DFT results

TaWGe2Si2 (Amm2) was studied in r2SCAN+SOC, where its density of states within about 0.2 eV of the Fermi level equals 0.232 states/eV per atom.

Within revTPSS, Sn2Si5Ge (P3m1) (-1% uniaxial deformation along [11-20]) is found to have a calculated band gap of 0.00 eV.

Within LDA, Si-I (remark: without LO-TO splitting) is found to have a top optical phonon of 512 cm-1. In the lab, it shows a highest zone-centre phonon of 520 cm⁻¹ (Raman scattering).

Within MACE-MPA-0 (machine-learned potential), Sn2HfSiO8 (Cmm2) is found to have a lowest optical phonon at the zone centre (negative if imaginary) of 107.4 cm⁻¹.

WGeSi (Cmcm) was studied in r2SCAN, where its lattice constant a equals 4.627 Å, its lattice constant b equals 7.987 Å, its lattice constant c equals 4.624 Å, its density equals 11.06 g/cm³, its mean distance to the nearest neighbour equals 2.624 Å and its shortest distance from W to its first shell of neighbours equals 2.637 Å.

Within PBE+U, LiInV2O7 (C2) is found to have a net moment of 0.00 μB/atom.

Within HSE06@PBE, Pt2TlS3 (P-3m1) (biaxially strained by -1.5% in the (0001) plane) is found to have a calculated band gap of 1.81 eV.

Within PBE, ScN (F-43m) (keeping the InN lattice) is found to have a calculated smallest direct gap of 2.393 eV. Experimentally, unstrained ScN (rock-salt, Fm-3m) has a smallest direct gap of 2.1 eV.

Within LDA, TiS2 (P-3m1) (+2.25% uniaxial deformation along [11-20]) is found to have a volume of 17.5 Å³/atom. Experiment gives unstrained TiS2 (P-3m1) a volume of 18.96 Å³/atom (diffraction).

Within MACE-MPA-0 (machine-learned potential), HfW2CN2 (P-3m1) is found to have a volume of 10.9 Å³/atom.

In4Se3S (Pm-3m) was studied in PET-OMat-S (machine-learned potential), where its volume equals 25.3 Å³/atom.

Within LDA, GeSi2C2Sn (Cm) is found to have a density of states within about 0.2 eV of the Fermi level of 0.094 states/eV per atom.

Within MACE-MPA-0 (machine-learned potential), rutile-type IrO2 is found to have a lowest optical phonon at the zone centre (negative if imaginary) of 132.2 cm⁻¹.

CaFCl (P63/mmc) was studied in PBE, where its volume equals 18.7 Å³/atom. When CaFCl (P4/nmm) is measured, the volume is 17.23 Å³/atom (diffraction).

pyrite-type SnO2 (Pa-3) (biaxially strained by -1% in the (111) plane) was studied in CHGNet 0.3.0 (machine-learned potential), where its volume equals 11.4 Å³/atom. Measurements on unstrained SnO2 (P42/mnm) find a volume of 11.91 Å³/atom (diffraction).

Within PBE, LaYCo4P4 (C2/m) (biaxially strained by -1% in the (001) plane) is found to have a lattice constant a of 10.31 Å, a lattice constant b of 3.861 Å, a lattice constant c of 7.838 Å, a density of 6.734 g/cm³, a mean distance to the nearest neighbour of 2.388 Å and a shortest distance from Co to its first shell of neighbours of 2.228 Å.